Calculated properties

In the lab, HfS2 (P-3m1) shows a band gap of 2.0 eV (1T layered). HISS predicts that 1T-HfS2 (space group P-3m1) has a calculated energy band gap of 2.25 eV.